Simulation summary

S6 Se2 Sn3 Ti1 in R-3m was studied in DFT (PBEsol), where its strong-absorption onset (α = 10 μm⁻¹) equals 1.090 eV, its reflectance R at λ = 589 nm equals 32.95 %, its refractive index at 589 nm equals 3.224, its extinction coefficient at 589 nm equals 1.181, its refractive index at 193 nm equals 1.744 and its extinction coefficient at 193 nm equals 2.278.
In the lab, Al2 Ga1 N3 (alloy, P63mc) shows a refractive index of 2.176 (film, in the basal plane, prism coupling at 632.8 nm). Within DFT (PBEsol), Al2 Ga1 N3 in Cc is found to have a strong-absorption onset (α = 10 μm⁻¹) of 4.476 eV, a reflectance R at λ = 589 nm of 16.20 %, a refractive index at 589 nm of 2.347, an extinction coefficient at 589 nm of 0.000, a refractive index at 193 nm of 3.049 and an extinction coefficient at 193 nm of 1.181.